CeNi4In (F-43m, No. 216) by r²SCAN => mean atomic volume 15 Å^3/atom
LiNdAs2 (P4/nmm) by GGA-PBE => mean atomic volume 21 Å^3/atom
Sr2As2O2Se3 (C2) by r²SCAN => mean atomic volume 23 Å^3/atom
antifluorite Li2Te (Fm-3m, No. 225) by r2SCAN+rVV10 => mean atomic volume 23 Å^3/atom; vs lab value: volume 22.93 Å³/atom (diffraction)
Li2PdP (P63/mmc, No. 194) by r²SCAN => mean atomic volume 14 Å^3/atom
SrGa2As2 (R-3m, No. 166) by GGA-PBE => mean atomic volume 25 Å^3/atom
LiMnF4 (P21/c) by r²SCAN => mean atomic volume 11 Å^3/atom
SrPbO2 (Fdd2) by rev-vdW-DF2 => mean atomic volume 18 Å^3/atom
PaPtGe (F-43m, No. 216) by r²SCAN => mean atomic volume 23 Å^3/atom
Ca5Ga3 (I4/mcm) by GGA-PBE => mean atomic volume 29 Å^3/atom
EuAgP (P63/mmc) by GGA-PBE => mean atomic volume 22 Å^3/atom; vs lab value: volume 22.46 Å³/atom (diffraction)
TmAg3Zn2 (C2221, No. 20) by r²SCAN => mean atomic volume 17 Å^3/atom
GaPO4 (I-4) by r²SCAN => mean atomic volume 15 Å^3/atom; vs lab value: GaPO4 (P3121): volume 12.60 Å³/atom (173 K, diffraction)
Li4BeB2N4 (P2, No. 3) by r²SCAN => mean atomic volume 10 Å^3/atom
Ca2BrClF2 (P4mm) by r2SCAN+rVV10 => mean atomic volume 18 Å^3/atom
BaLa2Ti2O7 (I4/mmm, No. 139) by r²SCAN => mean atomic volume 14 Å^3/atom